Calculated properties

According to DFT (r2SCAN), vacancy-ordered double perovskite caesium hexachloroplatinate has an a of 10.31 angstrom, a density of 4.076 g/cc and a mean nearest-neighbour distance of 2.632 angstrom. Experimentally, it has a = 10.215 Å (cubic) and a density of 4.197 g/cm³. At the DFT (PBEsol) level, tetragonal MgZnTe₂ (P-4m2) (+1% biaxial strain in the (001) plane) shows an a of 4.446 angstrom, a c of 6.244 angstrom, a density of 4.639 g/cc, a mean nearest-neighbour distance of 2.688 angstrom, a shortest Te–neighbor distance in the first coordination shell of 2.659 angstrom and a d_max from Te to its first coordination shell of 2.777 angstrom. According to DFT (PBEsol), rock-salt zirconium mononitride (Fm-3m) (at 5 GPa) has an a of 4.525 angstrom, a density of 7.542 g/cc, a mean nearest-neighbour distance of 2.263 angstrom, a shortest Zr–neighbor distance in the first coordination shell of 2.263 angstrom, a d_max from Zr to its first coordination shell of 2.263 angstrom and a change in cell volume of -1.772 %. In experiments on ZrN (fcc metal lattice, Fm-3m) at ambient pressure, a = 4.585 Å (298 K). In experiments on ZrN (fcc, Fm-3m) at ambient pressure, the density is 7.09 g/cm³. According to DFT (PBEsol), cubic strontium fluoride has an a of 5.767 angstrom, a density of 4.349 g/cc, a mean nearest-neighbour distance of 2.497 angstrom, a shortest Sr–neighbor distance in the first coordination shell of 2.497 angstrom and a d_max from Sr to its first coordination shell of 2.497 angstrom. In experiments on SrF2 (Fm-3m), a = 5.78 Å and the density is 4.24 g/cm³ (fluorite). At the DFT (PBEsol) level, rock-salt magnesia shows an a of 4.211 angstrom, a density of 3.585 g/cc, a mean nearest-neighbour distance of 2.105 angstrom, a shortest Mg–neighbor distance in the first coordination shell of 2.105 angstrom and a d_max from Mg to its first coordination shell of 2.105 angstrom. Measurements on MgO (Fm-3m) find a = 4.213 Å (bulk) and a density of 3.58 g/cm³ (magnesia). According to DFT (PBEsol), half-Heusler ScPdSb (F-43m) has an a of 6.294 angstrom, a density of 7.277 g/cc, a mean nearest-neighbour distance of 2.725 angstrom and an average bond length from Pd to its 8 closest atoms of 2.725 angstrom. According to DFT (r2SCAN), tetragonal BaCu₂S₂ has an a of 3.888 angstrom, a c of 12.63 angstrom, a density of 5.712 g/cc and a mean nearest-neighbour distance of 2.565 angstrom. When it is measured, a = 3.91 Å. At the DFT (PBEsol) level, Ti2AlN (P63/mmc) (-3% biaxial strain in the (0001) plane) shows an a of 2.876 angstrom, a c of 13.78 angstrom, a density of 4.602 g/cc, a mean nearest-neighbour distance of 2.230 angstrom, a shortest N–neighbor distance in the first coordination shell of 2.037 angstrom and a d_max from N to its first coordination shell of 2.037 angstrom. Experiment gives unstrained Ti2AlN (P63/mmc) a = 2.999, c = 13.65 Å and a density of 4.3 g/cm³. According to DFT (PBEsol), fluorite-type LaH2 (Fm-3m) has an a of 5.595 angstrom, a density of 5.343 g/cc, a mean nearest-neighbour distance of 2.423 angstrom, a shortest La–neighbor distance in the first coordination shell of 2.423 angstrom and a d_max from La to its first coordination shell of 2.423 angstrom. In experiments on LaH2 (Fm-3m), a = 5.669 Å (X-ray powder camera) and the density is 5120 kg/m³. At the rev-vdW-DF2 level, rhombohedral carbon (R-3m) (-4.5% biaxial strain in the (0001) plane) shows an a of 2.354 angstrom, a c of 19.99 angstrom, a density of 2.495 g/cc, a mean nearest-neighbour distance of 1.359 angstrom, a shortest C–neighbor distance in the first coordination shell of 1.359 angstrom and a d_max from C to its first coordination shell of 1.359 angstrom. In experiments on unstrained C (graphite 2H, P63/mmc), the density is 2.255 g/cm³. At the DFT (PBEsol) level, zircon-type lutetium orthovanadate (I4₁/amd) (at 6 GPa) shows an a of 6.920 angstrom, a c of 6.129 angstrom, a density of 6.559 g/cc, a mean nearest-neighbour distance of 1.782 angstrom, a shortest V–neighbor distance in the first coordination shell of 1.699 angstrom and a d_max from V to its first coordination shell of 1.699 angstrom. Experimentally, LuVO4 (zircon type, I41/amd) at ambient pressure has a = 7.024, c = 6.232 Å and a density of 6.23 g/cm³. At the DFT (PBEsol) level, cubic rhenium trioxide (at 10 GPa) shows an a of 3.722 angstrom, a density of 7.541 g/cc, a mean nearest-neighbour distance of 1.861 angstrom, a shortest Re–neighbor distance in the first coordination shell of 1.861 angstrom, a d_max from Re to its first coordination shell of 1.861 angstrom and a change in cell volume of -3.507 %. In experiments on ReO3 (D0_9, Pm-3m) at ambient pressure, a = 3.748 Å. In experiments on ReO3 (Pm-3m) at ambient pressure, the density is 7.43 g/cm³. At the DFT (r2SCAN) level, rhombohedral calcium cyanamide (R-3m) shows an a of 3.689 angstrom, a c of 14.83 angstrom, a density of 2.283 g/cc, a mean nearest-neighbour distance of 1.539 angstrom, a shortest N–neighbor distance in the first coordination shell of 1.230 angstrom and a d_max from N to its first coordination shell of 1.230 angstrom. In the lab, it shows a = 3.68, c = 14.88 Å (F5_1 type) and a density of 2.29 g/cm³ (hexagonal, 298 K). At the DFT (r2SCAN) level, NaN3 (R-3m) shows an a of 3.588 angstrom, a c of 15.27 angstrom, a density of 1.903 g/cc, a mean nearest-neighbour distance of 1.505 angstrom, a shortest Na–neighbor distance in the first coordination shell of 2.481 angstrom and a d_max from Na to its first coordination shell of 2.481 angstrom. As measured, it has a = 3.646, c = 15.223 Å (diffraction) and a density of 1.8 g/cm³. According to DFT (PBEsol), hcp Zn (P63/mmc) has an a of 2.584 angstrom, a c of 4.973 angstrom, a density of 7.551 g/cc, a mean nearest-neighbour distance of 2.584 angstrom, a shortest Zn–neighbor distance in the first coordination shell of 2.584 angstrom and a d_max from Zn to its first coordination shell of 2.900 angstrom. Experiment gives it a = 2.664, c = 4.944 Å (hcp) and a density of 7.14 g/cm³ (hexagonal close-packed). According to DFT (PBEsol), LiZnPS4 (I-4) (at 3 GPa) has an a of 5.549 angstrom, a c of 8.730 angstrom, a density of 2.861 g/cc, a mean nearest-neighbour distance of 2.120 angstrom, a shortest S–neighbor distance in the first coordination shell of 2.043 angstrom and a d_max from S to its first coordination shell of 2.334 angstrom. In the lab, LiZnPS4 (I-4) at ambient pressure shows a = 5.738, c = 8.914 Å (diffraction). According to DFT (PBEsol), hcp rhenium (P6₃/mmc) has an a of 2.748 angstrom, a c of 4.450 angstrom, a density of 21.24 g/cc, a mean nearest-neighbour distance of 2.733 angstrom and a shortest Re–X distance (X any atom) of 2.733 angstrom. Experiment gives it a = 2.761, c = 4.458 Å (hcp, 293 K) and a density of 21 g/cm³ (hcp, 293 K). At the DFT (PBEsol) level, tetragonal lithium calcium germanate (I-42m) (+1.5% biaxial strain in the (001) plane) shows an a of 5.197 angstrom, a c of 6.435 angstrom, a density of 3.643 g/cc, a mean nearest-neighbour distance of 1.904 angstrom, a shortest O–neighbor distance in the first coordination shell of 1.776 angstrom and a d_max from O to its first coordination shell of 1.973 angstrom. In experiments on unstrained Li2CaGeO4 (I-42m), a = 5.141, c = 6.595 Å (diffraction). According to DFT (PBEsol), Al (Fm-3m) has an a of 4.015 angstrom, a density of 2.770 g/cc, a mean nearest-neighbour distance of 2.839 angstrom, a shortest Al–neighbor distance in the first coordination shell of 2.839 angstrom and a d_max from Al to its first coordination shell of 2.839 angstrom. Experiment gives it a = 4.032 Å (extrapolated to 0 K) and a density of 2.7 g/cm³ (cast). At the DFT (PBEsol) level, tetragonal Al₂PSb (P-4m2) (at 2 GPa) shows an a of 4.069 angstrom, a c of 5.768 angstrom, a density of 3.593 g/cc, a mean nearest-neighbour distance of 2.449 angstrom, a shortest Al–neighbor distance in the first coordination shell of 2.400 angstrom and a d_max from Al to its first coordination shell of 2.595 angstrom. At the DFT (PBEsol) level, A15 V₃Ge shows an a of 4.703 angstrom, a density of 7.196 g/cc and a mean nearest-neighbour distance of 2.421 angstrom. In the lab, it shows a = 4.783 Å (Cr3Si type). At the DFT (PBEsol) level, niccolite (nickel arsenide) (-1% biaxial strain in the (0001) plane) shows an a of 3.564 angstrom, a c of 4.988 angstrom, a density of 8.086 g/cc, a mean nearest-neighbour distance of 2.406 angstrom, a shortest Ni–neighbor distance in the first coordination shell of 2.406 angstrom and a d_max from Ni to its first coordination shell of 2.494 angstrom. When unstrained NiAs (niccolite, P63/mmc) is measured, a = 3.618, c = 5.034 Å (298 K, X-ray diffraction). When unstrained NiAs (nickeline, P63/mmc) is measured, the density is 7.78 g/cm³ (specific gravity). At the DFT (PBEsol) level, body-centered cubic niobium metal (at 10 GPa) shows an a of 3.216 angstrom, a density of 9.280 g/cc, a mean nearest-neighbour distance of 2.785 angstrom, a shortest Nb–neighbor distance in the first coordination shell of 2.785 angstrom, a d_max from Nb to its first coordination shell of 2.785 angstrom and a change in cell volume of -4.915 %. In experiments on Nb (Im-3m) at ambient pressure, the density is 8.57 g/cm³ (at STP). In experiments on Nb (bcc, Im-3m) at ambient pressure, a = 3.294 Å (293 K, X-ray diffraction). According to DFT (PBEsol), geikielite (magnesium metatitanate) (R-3) (at 2.5 GPa) has an a of 5.031 angstrom, a c of 13.77 angstrom, a density of 3.968 g/cc, a mean nearest-neighbour distance of 1.895 angstrom, a shortest Ti–neighbor distance in the first coordination shell of 1.861 angstrom and a d_max from Ti to its first coordination shell of 2.086 angstrom. Measurements on MgTiO3 (geikielite, ilmenite type, R-3) at ambient pressure find a = 5.054, c = 13.898 Å (299 K, X-ray diffraction). Measurements on MgTiO3 (hexagonal, R-3) at ambient pressure find a density of 3.91 g/cm³.